DFT results

## orthorhombic Ca3VN3 (space group Cmcm, orthorhombic), Sn_V center, 1 in 4
DFT (r2SCAN) results
unit cell dimension a: 8.648 angstrom
unit-cell parameter b: 10.36 angstrom
c-axis length: 5.036 angstrom
average distance from the impurity site to the 3 nearest atoms: 2.072 angstrom
atomic volume change ΔΩ/Ω_0: 1.839 %

## A15 Nb3Si, Mn_Nb center, 1 in 24
DFT (r2SCAN) results
unit cell dimension a: 5.073 angstrom
average distance from the impurity site to the 14 nearest atoms: 2.915 angstrom
atomic volume change ΔΩ/Ω_0: -1.479 %

## Ba2AgZn3In4 (space group C222)
DFT (PBEsol) results
unit cell dimension a: 6.662 angstrom
unit-cell parameter b: 6.678 angstrom
c-axis length: 11.24 angstrom

## monoclinic W3MoGe2Si6 (space group C2/m, monoclinic), Al_Ge center, 16.7% Al
DFT (r2SCAN) results
unit cell dimension a: 8.553 angstrom
unit-cell parameter b: 3.228 angstrom
c-axis length: 12.54 angstrom
average distance from the impurity site to the 10 nearest atoms: 2.654 angstrom
atomic volume change ΔΩ/Ω_0: -0.089 %

## Hf2TaS5Te (space group P3m1)
r2SCAN+D3(BJ) results
unit cell dimension a: 3.582 angstrom
c-axis length: 18.21 angstrom

## Sn2Pt2S5Se3 (space group Pm)
r2SCAN+D3(BJ) results
unit cell dimension a: 6.328 angstrom
unit-cell parameter b: 3.661 angstrom
c-axis length: 11.56 angstrom

## tetragonal Ca3Ag2Zn (space group P4/mmm, tetragonal)
DFT (r2SCAN) results
unit cell dimension a: 3.688 angstrom
c-axis length: 10.96 angstrom

## D022 NbAl3, Co_Nb center, 1 in 9
DFT (r2SCAN) results
unit cell dimension a: 3.826 angstrom
c-axis length: 8.480 angstrom
average distance from the impurity site to the 12 nearest atoms: 2.760 angstrom
atomic volume change ΔΩ/Ω_0: -1.271 %

## scheelite-type YVO4 (space group I4_1/a, tetragonal), P_O center, 1 in 16
hybrid DFT (HSE06) results
unit cell dimension a: 5.100 angstrom
c-axis length: 11.52 angstrom
average distance from the dopant site to its nearest neighbor: 2.166 angstrom
atomic volume change ΔΩ/Ω_0: 6.132 %

## tetragonal MgSnF6 (space group P4/mmm, tetragonal)
DFT (r2SCAN) results
unit cell dimension a: 4.001 angstrom
c-axis length: 8.017 angstrom
ρ: 3.326 g cm⁻³
average distance from each atom to its closest neighbor: 1.958 angstrom
mean interatomic distance between magnesium and its 6 nearest neighbouring atoms: 2.040 angstrom

## monoclinic ScPb2BiO6 (space group P2_1/c, monoclinic)
DFT (r2SCAN) results
unit cell dimension a: 5.829 angstrom
unit-cell parameter b: 5.845 angstrom
c-axis length: 10.10 angstrom

## orthorhombic PdTe4 (space group Pmna, orthorhombic)
r2SCAN+D3(BJ) results
unit cell dimension a: 7.352 angstrom
unit-cell parameter b: 7.000 angstrom
c-axis length: 5.436 angstrom

## triclinic SnGeSe4 (space group P1, triclinic), Sb_Se center (site 3 of 4), 1 in 24
DFT (r2SCAN) results
unit cell dimension a: 6.680 angstrom
unit-cell parameter b: 6.572 angstrom
c-axis length: 8.387 angstrom
average distance from the impurity site to the 2 nearest atoms: 2.744 angstrom
atomic volume change ΔΩ/Ω_0: -1.394 %

## orthorhombic La2Pd4InAl3 (space group C222, orthorhombic), Fe_Al center (5-fold site), 1 in 9
DFT (r2SCAN) results
unit cell dimension a: 6.315 angstrom
unit-cell parameter b: 6.332 angstrom
c-axis length: 10.22 angstrom
average distance from the impurity site to the 5 nearest atoms: 2.535 angstrom
atomic volume change ΔΩ/Ω_0: -0.292 %

## monoclinic SrCaU2O8 (space group P2/m, monoclinic), Cl_O center (site 2 of 4), 1 in 16
DFT (PBEsol) results
unit cell dimension a: 6.300 angstrom
unit-cell parameter b: 3.782 angstrom
c-axis length: 8.147 angstrom
average distance from the impurity site to the 10 nearest atoms: 2.938 angstrom
atomic volume change ΔΩ/Ω_0: 17.92 %

## Cs5H4Br (space group C2/m)
hybrid DFT (HSE06) results
unit cell dimension a: 15.54 angstrom
unit-cell parameter b: 4.673 angstrom
c-axis length: 11.60 angstrom
ρ: 3.378 g cm⁻³
average distance from each atom to its closest neighbor: 3.211 angstrom
conventional-cell β: 119.2 deg

## SrBiO3, (11-20) film, about 12 Å thick (on the ordered crystal's own axes)
DFT (PBEsol) results
unit cell dimension a: 5.996 angstrom
unit-cell parameter b: 8.545 angstrom
average distance from each atom to its closest neighbor: 2.170 angstrom
height difference Δz between the highest and lowest atoms: 10.89 angstrom

## Fe7InN2 (space group Fm-3m), Ga substituting for In, 1 in 4
DFT (r2SCAN) results
unit cell dimension a: 7.664 angstrom
average distance from the impurity site to the 12 nearest atoms: 2.665 angstrom
atomic volume change ΔΩ/Ω_0: -1.024 %

## tetragonal Ag4SiO4 (space group P4_2/n, tetragonal)
hybrid DFT (HSE06) results
unit cell dimension a: 7.372 angstrom
c-axis length: 5.025 angstrom
ρ: 6.367 g cm⁻³
average distance from each atom to its closest neighbor: 1.855 angstrom
minimum distance between any two atoms: 1.638 angstrom
experiment: a = 7.317, c = 4.96 Å (diffraction)

## monoclinic AgNCO (space group P2_1/m, monoclinic), Sb_O center, 1 in 8
r2SCAN+D3(BJ) results
unit cell dimension a: 3.397 angstrom
unit-cell parameter b: 6.561 angstrom
c-axis length: 5.550 angstrom
average distance from the dopant site to its nearest neighbor: 2.056 angstrom
atomic volume change ΔΩ/Ω_0: 8.928 %

## tetragonal Ag12Zn3Al (space group P4/mmm, tetragonal)
DFT (r2SCAN) results
unit cell dimension a: 4.072 angstrom
c-axis length: 15.94 angstrom

## triclinic Pd3InAs (space group P1, triclinic), Ag_In center (site 1 of 2), 1 in 6
DFT (PBEsol) results
unit cell dimension a: 4.177 angstrom
unit-cell parameter b: 5.540 angstrom
c-axis length: 7.538 angstrom
average distance from the impurity site to the 11 nearest atoms: 2.826 angstrom
atomic volume change ΔΩ/Ω_0: -0.721 %

## KGeTaS5 (space group P-1), Mo substituting for Ta, 1 in 6
DFT (r2SCAN) results
unit cell dimension a: 6.985 angstrom
unit-cell parameter b: 7.119 angstrom
c-axis length: 9.009 angstrom
average distance from the impurity site to the 6 nearest atoms: 2.441 angstrom
atomic volume change ΔΩ/Ω_0: -0.096 %

## rhombohedral Sc2CoSnO6 (space group R3, rhombohedral), P_O center (site 1 of 2), 1 in 24
DFT (r2SCAN) results
unit cell dimension a: 5.382 angstrom
c-axis length: 14.35 angstrom
average distance from the impurity site to the 4 nearest atoms: 2.380 angstrom
atomic volume change ΔΩ/Ω_0: 2.953 %